compound	symmetry	method	stiffness matrix element C33 [GPa]	stiffness matrix element C44 [GPa]	stiffness matrix element C66 [GPa]	observed
BaMnF4	Cmc21	AM05	69.6	17.6	20.1	-
MgO	Fm-3m	LAK	317	161	161	C44 = 155 GPa (rocksalt (cubic periclase), single crystal, 300 K, Brillouin light scattering)